First-principles data

Formula, Symmetry, System, Theory, Remark, Result, experiment
Ag6Zn6Sn, No. 12, "Ga on the Zn site (site 1 of 2), 1/12 substitution", LDA, doubtful: it includes the strain energy of another functional's geometry, substitution energy 0.21 eV, -
Ga2AlP2Sb (100) surface, No. 44, film 8.0 angstroms in thickness, r2SCAN+SOC, doubtful: it includes the strain energy of another functional's geometry, surface energy per unit area 0.71 J/m^2, -
Ca2Ag3AuSi2S8, P2, -, SCAN+rVV10, doubtful: it includes the strain energy of another functional's geometry, mixing enthalpy with respect to I222 CaAu2SiS4 and I222 CaAg2SiS4 3.883 meV per atom, -
La2InGa, P4/mmm, "(110) surface, 8.0 Å film", optB88-vdW, doubtful: it includes the strain energy of another functional's geometry, surface energy per unit area 0.95 J/m^2, -
V2AgO6 (100) surface, No. 2, film 6.9 angstroms in thickness, PBEsol, -, surface energy per unit area 0.32 J/m^2, -
CaMgSb2 (100) surface, No. 59, film 4.4 angstroms in thickness, HSE06, -, calculated band gap 0.92 eV, -
alpha-WC, -, -, r2SCAN+SOC, -, density of electronic states g(E) within roughly 0.4 eV on either side of the Fermi level 0.140 states/eV per atom, -
Ta5Mo3 (110) surface, No. 123, film 11.4 angstroms in thickness, r2SCAN+SOC, -, density of electronic states g(E) within roughly 0.2 eV on either side of the Fermi level 0.729 states/eV per atom, -
Be2H3BO5, No. 1, -, HSE06+D3(BJ), -, calculated max. energy gap near E_F 7.503 eV; calculated energy gap between occupied and unoccupied states 7.503 eV, -
TiAlV2C4, No. 12, -, r2SCAN-L, doubtful: it includes the strain energy of another functional's geometry, ΔE_f -0.46 eV per atom, -
Sc2AuAl3, No. 166, "neutral Al on the Sc site, vs. pure elements, 24 atoms/cell", r²SCAN, -, defect formation enthalpy ΔH_f 1.82 eV, -
Mo6PtGa, No. 200, "neutral Mo on the Ga site, vs. pure elements, 32 atoms/cell", PET-MAD-S 1.6 (machine-learned potential), -, defect formation enthalpy ΔH_f 1.78 eV, -
W3MoS4Se2Te2, No. 156, "neutral Mo vacancy, vs. pure elements, 48 atoms/cell", r2SCAN+rVV10, doubtful: it includes the strain energy of another functional's geometry, defect formation enthalpy ΔH_f 6.51 eV, -
Bi2SSe2, Pnma, "(001) surface, 11.2 Å film", r²SCAN, -, surface energy per unit area 0.24 J/m^2, -
AgAlS2, No. 166, "Cu on the Ag site, with 25% copper", PBEsol, -, calculated max. energy gap near E_F 1.498 eV; calculated energy gap between occupied and unoccupied states 1.498 eV, "AgAlS2 (I-42d): band gap 3.19 eV (the energy of the direct band-edge exciton, at 300 K, by thermoreflectance spectroscopy, on a single crystal)"
LaLuNi2Sn, No. 65, -, PET-OMat-S (machine-learned potential), -, G_Hill 31.00 GPa; E_Hill 82.22 GPa; highest Gamma-point phonon wavenumber of the calculated cell 198.6 cm⁻¹; mixing enthalpy with respect to P4/mbm La2Ni2Sn and P4/mbm Lu2Ni2Sn 27.78 meV per atom; Voigt-Reuss-Hill Poisson ratio ν_VRH 0.326; longitudinal wave speed c_L in a polycrystal 3.679 km s⁻¹, -